How well do first-principles methods describe Zr6FeBi2 (P-62m)?

Lattice constant c
- calculated, DFT (r2SCAN): 3.653 Å
- lab: 3.696 Å (polycrystal, powder XRD)
- lab: 3.717 Å (hexagonal Zr6CoAl2-type, 300 K, powder XRD)

Lattice constant a
- calculated, DFT (r2SCAN): 7.923 Å
- lab: 7.863 Å (hexagonal Zr6CoAl2-type, 300 K, powder XRD)
- lab: 7.857 Å (polycrystal, powder XRD)